Ag3RbTe2 (space group C2/m, monoclinic)
functional: r2SCANh
average volume per atom: 29.1 Å3/atom
measured: volume = 28.47 Å³/atom (diffraction)